Calculations on FeCoNi2 [R-3m] (-0.5% biaxial strain in the (0001) plane) with AM05 yield an electronic density of states near the Fermi level (within about 0.2 eV) of 1.054 states/eV per atom, a mean Fermi velocity ⟨vF⟩ of 3.042 10⁵ m/s, a spin polarization ratio near the Fermi energy of -62.73 %, a highest spin moment of any atom of 2.336 Bohr magnetons, a strain energy per atom of 0.831 meV per atom and a mean in-plane stress σ∥ (positive = tensile) of -2.456 GPa.

Calculations on Ag5NiSn2 [Pmm2] with PW91 yield an electronic density of states near the Fermi level (within about 0.2 eV) of 0.333 states/eV per atom.

With DFT (r2SCAN), we obtain for LaB6 (lanthanum hexaboride) [Pm-3m] (at 4 GPa) an electronic density of states near the Fermi level (within about 0.2 eV) of 0.120 states/eV per atom.

Calculations on 3R-tantalum disulfide (at 2 GPa) with r2SCAN+rVV10 yield an electronic density of states near the Fermi level (within about 0.2 eV) of 0.730 states/eV per atom and a mean Fermi velocity ⟨vF⟩ of 2.774 10⁵ m/s.

Calculations on Cu2Sb-type manganese aluminum germanide with DFT (PBEsol) yield an electronic density of states near the Fermi level (within about 0.2 eV) of 0.533 states/eV per atom, a spin polarization ratio near the Fermi energy of -49.70 % and a highest spin moment of any atom of 1.735 Bohr magnetons. Measurements on it find an ordered moment of 1.4 μB (powder, for Mn, neutron diffraction).

With DFT (r2SCAN), we obtain for PtCu5Al2 [R-3m] an electronic density of states near the Fermi level (within about 0.2 eV) of 0.244 states/eV per atom.

Calculations on SbAlPAs [R3m] with PBE+D3(BJ) yield an electronic density of states near the Fermi level (within about 0.2 eV) of 0.129 states/eV per atom.

Calculations on AuSn3 [I4/mmm] (on the lattice of AuIn3) with DFT (PBEsol) yield an electronic density of states near the Fermi level (within about 0.2 eV) of 0.427 states/eV per atom and a mean Fermi velocity ⟨vF⟩ of 11.48 10⁵ m/s.

With DFT (r2SCAN), we obtain for A15 Ta3Ge an electronic density of states near the Fermi level (within about 0.2 eV) of 1.011 states/eV per atom.

Calculations on hexagonal BaVSe3 [P6_3/mmc] (spins ferromagnetic) with MS2 yield an electronic density of states near the Fermi level (within about 0.2 eV) of 0.475 states/eV per atom, a spin polarization ratio near the Fermi energy of 79.46 % and a highest spin moment of any atom of 1.554 Bohr magnetons.

Calculations on IrRh [P4/mmm] with DFT (PBE) yield an electronic density of states near the Fermi level (within about 0.2 eV) of 1.187 states/eV per atom and a mean Fermi velocity ⟨vF⟩ of 5.829 10⁵ m/s.

With DFT (PBE), we obtain for ordered Sn0.375Si0.625 [P3m1] an electronic density of states near the Fermi level (within about 0.2 eV) of 0.070 states/eV per atom.

Calculations on GeC [Cm] (+2.4% uniaxial strain along [010], other dimensions held) with DFT (PBE) yield an electronic density of states near the Fermi level (within about 0.2 eV) of 0.171 states/eV per atom, a strain energy per atom of 6.828 meV per atom and a uniaxial stress (+ tensile, − compressive) of 6.821 GPa.

With BLYP, we obtain for NbV2MoS6 [R3] (remark: doubtful: it relaxed to a cell whose proportions differ from the given one's by over 8%) an electronic density of states near the Fermi level (within about 0.2 eV) of 0.681 states/eV per atom, a spin polarization ratio near the Fermi energy of 26.94 % and a highest spin moment of any atom of 1.863 Bohr magnetons.

Calculations on α-zirconium monosilicide [Pnma] with DFT (PBE) yield an electronic density of states near the Fermi level (within about 0.2 eV) of 0.263 states/eV per atom.

Calculations on BiI (bismuth monoiodide) [Fm-3m] with r2SCAN+D3(BJ) yield an electronic density of states near the Fermi level (within about 0.2 eV) of 0.802 states/eV per atom, a mean Fermi velocity ⟨vF⟩ of 11.03 10⁵ m/s and a relative energy E_rel (reference: C2/m structure) of 665.2 meV per atom.